{"formula": "Ta₂Nb₂C₃", "sg": "#139", "xc": "GGA-PBEsol", "formation energy [eV/atom]": -0.63}
{"formula": "Au₂Ag₃Pd₃In₂", "sg": "#6", "case": "Pm ordering, 42% unlike pairs", "xc": "GGA-PBEsol", "formation energy [eV/atom]": -0.12}
{"formula": "WMoSe₄", "case": "2D sheet, cell parameters taken from WMoS₄", "xc": "DFT-LDA", "ionization energy [eV]": 5.34}
{"formula": "KLi₂AuO₂", "sg": "#107", "xc": "SevenNet-0 (machine-learned potential)", "volume [Å³/atom]": 15.2}
{"formula": "In₂GaAlP₄", "sg": "#1", "case": "Cm ordering, 46% unlike pairs", "xc": "PBE+D3(BJ)", "volume [Å³/atom]": 22.9}
{"formula": "4H-SiC", "sg": "#186", "case": "at p = 3 GPa", "xc": "GGA-PBEsol", "volume [Å³/atom]": 10.2, "experiment": "SiC (R3m) at ambient pressure: volume = 10.33 Å³/atom (diffraction)"}
{"formula": "Li2MnV3O8", "sg": "R3m", "case": "-0.5% uniaxial strain along [0001]", "xc": "revTPSS", "mean electron effective mass [m_e]": 1.85}
{"formula": "Sb2TaOsO8", "sg": "I-4", "xc": "GGA-PBE", "net magnetic moment [μB/atom]": 0.06}
{"formula": "CsMn₂P₂", "sg": "#139", "case": "↑↓↑↓ spin stacking of (100) planes", "xc": "GGA-PBEsol", "density [g/cm³]": 4.843, "mean distance to the nearest neighbour [Å]": 2.533}
{"formula": "Hf₈Al₄CN₃", "sg": "#164", "case": "+4.5% equibiaxial strain in (0001), other strain components zero", "xc": "GGA-PBEsol", "density of states within about 0.4 eV of the Fermi level [states/eV per atom]": 0.348, "energy relative to the unstrained cell [meV/atom]": 65.93, "mean in-plane stress, positive in tension [GPa]": 14.02}
{"formula": "ScAuZn", "sg": "#63", "xc": "GGA-PBEsol", "elastic Debye temperature [K]": 262.0}
{"formula": "ω-Ti", "xc": "MEAM (force field)", "bulk modulus [GPa]": 109, "experiment": "bulk modulus = 111 GPa (polycrystal, resonant ultrasound)"}
{"formula": "Y₂FeAlO₆", "sg": "#123", "case": "cell parameters taken from La₂FeAlO₆", "xc": "GGA-PBE", "density of states within about 0.2 eV of the Fermi level [states/eV per atom]": 0.283, "spin polarisation near the Fermi level [%]": -58.58}
{"formula": "In₅GaP₆", "sg": "#157", "xc": "PET-OMAD-S (machine-learned potential)", "volume [Å³/atom]": 24.5}
{"formula": "MnAuAl₄", "sg": "#97", "xc": "SevenNet-0 (machine-learned potential)", "remark": "doubtful: it relaxed to a cell whose proportions differ from the given one's by over 8%; without LO-TO splitting", "highest zone-center phonon frequency [cm-1]": 337}
{"formula": "BaSiN₂", "sg": "#64", "case": "ε_[010] = +2%, uniaxial", "xc": "GGA-PBE", "longest distance from N to its first shell of neighbours [Å]": 1.797, "mean transverse strain [%]": -0.395}
{"formula": "ScFe₃Mn₃Sn₆", "sg": "#183", "case": "(0001) in-plane biaxial strain of -0.75%", "xc": "GGA-PBE", "strain normal to the (0001) plane [%]": 0.317}
{"formula": "KSnO₃", "sg": "#99", "case": "+1.8% [100]/[001] shear strain", "xc": "GGA-PBEsol", "density of states within about 0.2 eV of the Fermi level [states/eV per atom]": 0.958, "energy relative to the unstrained cell [meV/atom]": 0.366, "shear stress [GPa]": 0.397}
{"formula": "RuMn₃O₈", "sg": "#6", "case": "ε_[100] = +1.6%, uniaxial", "xc": "GGA-PBE", "remark": "not the ground state; doubtful", "density of states within about 0.4 eV of the Fermi level [states/eV per atom]": 0.230, "spin polarisation near the Fermi level [%]": 33.86, "largest spin moment on one atom [μB]": 2.785, "energy relative to the unstrained cell [meV/atom]": 0.357, "uniaxial stress, positive in tension [GPa]": 0.982}
{"formula": "ScTaMo4", "sg": "F-43m", "xc": "GGA-PBE", "volume [Å³/atom]": 17.6}
{"formula": "ZnTlGe", "sg": "#186", "xc": "PET-MAD-S 1.6 (machine-learned potential)", "remark": "without LO-TO splitting", "highest zone-center phonon frequency [cm-1]": 225}
{"formula": "SiO₂", "sg": "#180", "case": "(10-10) in-plane biaxial strain of +0.8%", "xc": "GGA-PBE", "remark": "doubtful", "hole mass (harmonic mean over directions) [m_e]": 2.815}
{"formula": "Ge₃Si₃N₈", "sg": "#6", "case": "(010) in-plane biaxial strain of +2%", "xc": "PET-OMat-S (machine-learned potential)", "volume [Å³/atom]": 12.0}
{"formula": "AuCu5Sn4Bi2", "sg": "Cm", "case": "-1.5% biaxial strain in the (001) plane", "xc": "r2SCAN meta-GGA", "remark": "doubtful", "energy relative to the unstrained cell [meV/atom]": 4.803}
{"formula": "As₄Se₃S₃", "case": "2D sheet, uniaxially strained by +1% along a shortest lattice vector", "xc": "GGA-PBE", "mean electron effective mass [m_e]": 1.07}
{"formula": "Al₂PAs", "sg": "#156", "xc": "GGA-PBE", "remark": "without LO-TO splitting", "highest zone-center phonon frequency [cm-1]": 404}
{"formula": "Sn2GeSiO8", "sg": "P2/m", "xc": "HSE06@PBE", "calculated smallest direct gap [eV]": 2.937}
{"formula": "Fe₅Ni", "sg": "#65", "case": "(001) in-plane biaxial strain of +1.5%", "xc": "GGA-PBE", "volume [Å³/atom]": 12.0}
{"formula": "Hf₂ZrTiO₈", "sg": "#3", "xc": "SCAN", "remark": "doubtful", "hole mass (harmonic mean over directions) [m_e]": 2.773}
{"formula": "Hf2TiSiO8", "sg": "I-4m2", "case": "+1.2% uniaxial strain along [110]", "xc": "GGA-PBEsol", "remark": "doubtful", "shortest distance from Hf to its first shell of neighbours [Å]": 2.067}
{"formula": "HgGeBi₂", "sg": "#156", "xc": "GGA-PBEsol", "volume [Å³/atom]": 34.9}
{"formula": "SnGe₃Se₂Te₂", "sg": "#6", "xc": "DFT-LDA", "bulk modulus [GPa]": 33}